Formula & Space group & Case & Method & Remark & Result & lab value \\
\hline
rhombohedral perovskite KNbO$_{3}$ & - & - & hybrid DFT (HSE06) & - & a-axis length 5.666 Å; cell length c 6.972 Å; ρ 4.625 g/cm^3; mean Nb–neighbor distance (6 nearest neighbors) 2.013 Å & KNbO3 (orthorhombic, Amm2): density 4.621 g/cm³ (single crystal) \\
Cs$_{2}$Cu$_{2}$SSe & Amm2, No. 38 & - & hybrid DFT (HSE06) & - & a-axis length 5.229 Å; b-axis length 5.437 Å; cell length c 15.26 Å; ρ 3.858 g/cm^3; average nearest-neighbor distance 2.654 Å; mean Cs–neighbor distance (9 nearest neighbors) 3.761 Å & - \\
beta-MoB$_{2}$ & R$\bar{3}$m, No. 166 & - & DFT (r2SCAN) & - & a-axis length 3.016 Å; cell length c 20.89 Å; ρ 7.118 g/cm^3; average nearest-neighbor distance 1.935 Å; mean Mo–neighbor distance (10 nearest neighbors) 2.339 Å & a = 3.01 Å (synchrotron XRD at 0.3 GPa), density 7.12 g/cm³ (rhomb) \\
Ga$_{2}$TeSe & - & 2D sheet, 2L, θ = 180°, Se atop Ga & r²SCAN+D3(BJ) & - & a-axis length 3.917 Å; average nearest-neighbor distance 2.496 Å; vertical height h between the lowest and highest atoms 13.12 Å; interlayer separation d (center to center) 8.278 Å & - \\
HfZrCu2Sn4 & P4mm & - & DFT (r2SCAN) & - & a-axis length 4.156 Å; cell length c 9.215 Å; ρ 9.095 g/cm^3; average nearest-neighbor distance 2.797 Å; mean Cu–neighbor distance (12 nearest neighbors) 2.882 Å & - \\
Y$_{3}$PdZn$_{2}$ & P4/mmm, No. 123 & - & DFT (r2SCAN) & - & a-axis length 3.546 Å; cell length c 10.58 Å; ρ 6.292 g/cm^3; average nearest-neighbor distance 3.049 Å; mean Pd–neighbor distance (8 nearest neighbors) 3.037 Å & - \\
Sr$_{3}$NBi & P6$_{3}$/mmc, No. 194 & - & DFT (r2SCAN) & - & a-axis length 7.335 Å; cell length c 6.385 Å; ρ 5.424 g/cm^3; average nearest-neighbor distance 2.754 Å; mean Sr–neighbor distance (2 nearest neighbors) 2.524 Å & - \\
Ti$_{4}$IrCu & P4/mmm, No. 123 & - & DFT (r2SCAN) & - & a-axis length 3.013 Å; cell length c 10.14 Å; ρ 8.070 g/cm^3; average nearest-neighbor distance 2.685 Å; mean Ti–neighbor distance (14 nearest neighbors) 2.904 Å & - \\
HfNi$_{4}$Hg & F$\bar{4}$3m, No. 216 & - & DFT (r2SCAN) & - & a-axis length 6.814 Å; ρ 12.89 g/cm^3; average nearest-neighbor distance 2.545 Å; mean Hg–neighbor distance (16 nearest neighbors) 2.856 Å & - \\
Fe$_{2}$PtNi$_{3}$ & P4/mmm, No. 123 & - & DFT-PBEsol & - & a-axis length 2.565 Å; cell length c 10.58 Å; ρ 11.52 g/cm^3; average nearest-neighbor distance 2.493 Å; mean Fe–neighbor distance (12 nearest neighbors) 2.508 Å & - \\
CaMgSbI & - & 2D sheet & HSE06+D3 & - & a-axis length 4.603 Å; average nearest-neighbor distance 2.989 Å; vertical height h between the lowest and highest atoms 11.03 Å & - \\
FeRhPt & I4mm, No. 107 & - & DFT-PBEsol & not the ground state & a-axis length 2.688 Å; cell length c 11.06 Å; ρ 14.70 g/cm^3; average nearest-neighbor distance 2.580 Å; mean Rh–neighbor distance (12 nearest neighbors) 2.670 Å & - \\